Simulation summary

HSE06 gives C15H10F5NO in Cc a calculated least direct gap of 4.65 eV and a calculated band gap with spin-orbit coupling of 4.63 eV.

HSE06 predicts that cubic double perovskite Rb2NaBiF6 has a calculated least direct gap of 6.49 eV, a calculated band gap with spin-orbit coupling of 5.35 eV and a calculated least direct gap with spin-orbit coupling of 5.58 eV.

r2SCAN+U gives Ra2LaCu2TaO8 in P4/mmm a calculated least direct gap of 1.47 eV and a calculated band gap with spin-orbit coupling of 1.05 eV.

HSE06 predicts that Na6VO5Br in F-43m has a calculated least direct gap of 4.14 eV and a calculated band gap with spin-orbit coupling of 4.12 eV.

HSE06 predicts that NaPaTiO5 in C2/c has a calculated least direct gap of 5.39 eV, a calculated band gap with spin-orbit coupling of 5.10 eV and a calculated least direct gap with spin-orbit coupling of 5.10 eV.

HSE06 predicts that CoPuF5 in C2/c has a calculated least direct gap of 3.88 eV.

r²SCAN gives LiSbSiO5 in C2/c a calculated least direct gap of 3.94 eV and a calculated band gap with spin-orbit coupling of 3.70 eV.

HSE06 gives MnVO4 in Cm a calculated least direct gap of 2.21 eV.

r2SCAN+U+rVV10 predicts that MgNi3F8 in R-3m has a calculated least direct gap of 5.14 eV.

HSE06 predicts that Fr2AsCl5 in I4mm has a calculated least direct gap of 4.32 eV, a calculated band gap with spin-orbit coupling of 4.07 eV and a calculated least direct gap with spin-orbit coupling of 4.31 eV.

Experimentally, Zn2InGaO5 (P63/mmc) has a band gap of 3.16 eV (powder, diffuse reflectance) and a band gap of 3.23 eV (powder, optical gap). HSE06 gives Zn2InGaO5 in Cm a calculated least direct gap of 2.40 eV and a calculated band gap with spin-orbit coupling of 2.36 eV.

In the lab, Dy4O4Se3 (Cmcm) shows a band gap of 1.32 eV (powder, diffuse reflectance). r²SCAN gives Dy4O4Se3 in Amm2 (remark: 4f levels left out) a calculated least direct gap of 1.52 eV.